DFT results

Compound & Symmetry & System & Method & Remark & Result & measured \\
\hline
NaPb2GaO4 & I-42m & - & MACE-MPA-0 (machine-learned potential) & - & volume per atom 18.4 Å^3/atom & - \\
Co1 Ta1 & Pm-3m & - & MS2 & not the ground state & total magnetic moment per atom 0.90 μB/atom & - \\
Hg6 Mg2 Sr1 & Immm & - & HSE06 & - & E$_{form}$ -0.28 eV per atom & - \\
Ag1 Li3 Lu4 Te8 & P-3m1 & - & LDA & - & E$_{form}$ -1.14 eV per atom & - \\
Mn1 Sb2 Y1 & P4/nmm & - & HSE06 & - & total magnetic moment per atom 0.07 μB/atom & - \\
Ba1 O3 Zr1 & I4/mcm & - & BLYP & - & volume per atom 15.6 Å^3/atom & Ba1 O3 Zr1 (Pm-3m): volume 14.73 Å³/atom (diffraction) \\
Pb2 Ta1 & Fddd & - & r2SCAN & - & ρ 13.61 g cm⁻³; ⟨d$_{NN}$⟩ 2.948 Å; cell length a 5.860 Å; unit cell dimension b 9.987 Å; c-axis length 19.86 Å; mean bond length between the Pb site and its 15 nearest neighbours 3.463 Å & - \\
As1 Ga1 O2 S1 & P4mm & - & r2SCAN & - & calculated minimum direct band gap 2.223 eV & - \\
Ga1 Ni2 Rh1 Sc4 & R-3m & - & vdW-DF3-opt2 & - & average DOS within approximately ±0.2 eV of the Fermi level 0.643 states/eV per atom & - \\
Mg3 Mn3 Se2 Te4 & P3m1 & - & PBEsol & - & C$_{44}$ 10.15 GPa; highest spin moment of any atom 4.290 Bohr magnetons; ν$_{VRH}$ 0.380; polycrystalline longitudinal sound velocity 3.722 km s⁻¹; polycrystalline transverse sound velocity 1.637 km s⁻¹; θ$_{D}$ from the mean sound velocity 177.9 K & - \\
C$_{6}$H$_{3}$Cl$_{3}$ & C2/c & - & r²SCAN+D3(BJ) & - & m$_{e}$* 3.76 m0 & - \\
Mo4 Ta1 Ti1 & Cmmm & - & EAM (force field) & - & bulk modulus 221 GPa & - \\
Al3 Fe5 & Im-3m & (001) in-plane biaxial strain of -1% & r2SCAN & - & total magnetic moment per atom 1.52 μB/atom & - \\
antiperovskite Cu$_{4}$N & Pm-3m & - & revTPSS & - & volume per atom 11.2 Å^3/atom & - \\
Ba4Cu2Au & P-1 & C2/m order & r²SCAN+D4 & - & calculated band gap 0.00 eV & - \\
In5C3N & P63mc & +1.5% biaxial strain in the (10-10) plane, other dimensions held & PET-OMAD-S (machine-learned potential) & - & strain energy 5.233 meV atom⁻¹; mean in-plane stress σ$_{∥}$ (positive = tensile) 3.226 GPa & - \\